Calculated properties

AsPSe10Ti2Tl2 in #8, 2D slab, number of layers: 2; rev-vdW-DF2; ionization energy: 5.8 eV
Te, (0001)-oriented slab, thickness t ≈ 12 Å; PW91; ionization energy: 5.2 eV
Mg2O3Zn (10-10) surface in #164, 10.4 Å thick film; DFT-HSE06; ionization energy: 4.9 eV
BaSnF4 in P4/nmm, sheet, 2 layers; SCAN; ionization energy: 5.9 eV
GeS2 in P42/nmc, sheet, 3 layers; HSE06@PBE; ionization energy: 6.3 eV
LiNiO2 in C2/m, (100) surface, 9.6 Å film; DFT-PBE; ionization energy: 6.4 eV
CaF2 (010) surface in #62, 5.3 Å thick film; DFT (LDA); ionization energy: 8.5 eV; vs measured: CaF2 (Fm-3m): ionisation energy = 11.96 eV (printed as work function, counted from valence band top)
As2BiSbSe3Te3, 2D slab; DFT-HSE06 (remark: doubtful); ionization energy: 5.5 eV
SrCaO2 in P-6m2, (11-20) surface, 6.8 Å film; DFT-PBE; ionization energy: 2.1 eV
ordered GaSe0.5S0.5, neutral sulfur on the selenium site (S_Se) in a sheet, 36 atoms per supercell; DFT (LDA) (remark: doubtful); ionization energy: 6.0 eV
As2BGa2Sb (11-20) surface in #156, 7.8 Å thick film; HSEsol; ionization energy: 5.3 eV
cuprite Cu2O (111) surface, 4.9 Å thick film; PBEsol+D3(BJ); ionization energy: 5.2 eV; vs measured: ionisation energy = 5.78 eV ((111) face, 90 K, 6 eV laser photoemission)
zinc blende InSb (110) surface in #216, 14.1 Å thick film; HSEsol; ionization energy: 5.0 eV; vs measured: ionisation energy = 4.77 eV (single crystal, (110) face, photoelectric threshold)
Hg2Te3Zn (010) surface in #44, 13.3 Å thick film; DFT-r2SCAN; ionization energy: 5.2 eV
Al2AsGaSb2 (11-20) surface in #156, 8.6 Å thick film; HSE06@PBE; ionization energy: 5.2 eV
GeN4Si2 (010) surface in #11, 7.4 Å thick film; DFT-PBE; ionization energy: 5.8 eV
zinc blende InN (110) surface, 5.4 Å thick film; DFT (LDA); ionization energy: 5.5 eV
MoSeTe in #186, 2D slab, number of layers: 2; DFT (LDA) (remark: doubtful); ionization energy: 5.7 eV
CdI2-type O2Pt, 2D slab, number of layers: 2; PBE0@PBE; ionization energy: 8.5 eV
Sn2PbSeTe2 in P3m1, (11-20) surface, 6.6 Å film; DFT-PBEsol; ionization energy: 4.4 eV
vacancy-ordered double perovskite Cs2PtBr6 in Fm-3m, (110) surface, 7.5 Å film; HSE06@PBE; ionization energy: 7.2 eV
MgN2Sn (11-20) surface in #160, 3.4 Å thick film; DFT-PBEsol; ionization energy: 5.4 eV
delafossite AgInO2 (11-20) surface, 4.9 Å thick film; DFT-PBEsol; ionization energy: 5.1 eV
HfSiO4 in Pmn21, (100) surface, 6.0 Å film; revPBE; ionization energy: 6.9 eV